Calculated properties

According to GGA-PBEsol, NbTaAl10 [R-3, no. 148] has a volume of 16.0 Å³/atom. At the GGA-PBEsol level, Cu2FeSiTe4 [Fmm2, no. 42] shows a volume of 25.3 Å³/atom. At the GGA-PBEsol level, wurtzite GaAs [P63mc] (-2% biaxial strain in the (10-10) plane) shows a volume of 22.0 Å³/atom. Measurements on unstrained GaAs (F-43m) find a volume of 22.59 Å³/atom (diffraction). At the PET-OMat-S (machine-learned potential) level, FePtPdNi [Cmmm] shows a volume of 13.6 Å³/atom. According to PET-OMAD-S (machine-learned potential), PbGe7 [P3m1, no. 156] (P = 2 GPa) has a volume of 24.0 Å³/atom. According to PET-OMat-S (machine-learned potential), Ge2InSb3Se8 [C222, no. 21] has a volume of 26.4 Å³/atom. At the SevenNet-l3i5 (machine-learned potential) level, TaAs [I41md, no. 109] shows a volume of 17.7 Å³/atom. According to SCAN, ZrMoSi2 [Pmm2, no. 25] has a volume of 16.3 Å³/atom. At the PET-OMat-S (machine-learned potential) level, beta-KP2BiSe6 shows a volume of 29.2 Å³/atom. Measurements on it find a volume of 27.13 Å³/atom (diffraction). According to SevenNet-l3i5 (machine-learned potential), SrHfCu10 [P6/mmm] (-0.75% biaxial strain in the (10-10) plane) has a volume of 14.7 Å³/atom. According to vdW-DF-C09, 2H-AlP has a volume of 20.9 Å³/atom. According to RPBE, InScN2 [P3m1, no. 156] has a volume of 15.7 Å³/atom.